DFT results

AlSc₂YN₄ (space group Pm, no. 6) / SevenNet-l3i5 (machine-learned potential) / volume per atom 13.8 A^3/atom
Si₃C (space group R3m, no. 160), at a pressure of 10 GPa / GFN1-xTB (tight binding) / volume per atom 15.1 A^3/atom
chalcopyrite ZnGeSb2 (space group I-42d) / r²SCAN / volume per atom 28.5 A^3/atom
zinc-blende HgSe (space group F-43m), -1.5% uniaxial strain along [111] / Stillinger-Weber (force field) / volume per atom 28.0 A^3/atom [expt.: unstrained HgSe (F-43m): volume = 28.15 Å³/atom (diffraction)]
Cu₂Ge (space group Fm3̄m, no. 225) / WC / volume per atom 14.9 A^3/atom
HfPtGa2 (space group Cmcm) / r²SCAN / volume per atom 16.6 A^3/atom
AgZn₂BaSi (space group I4mm, no. 107) / WC / volume per atom 20.9 A^3/atom
Zn₂Ca (space group Imma, no. 74) / GGA-PBEsol / volume per atom 20.1 A^3/atom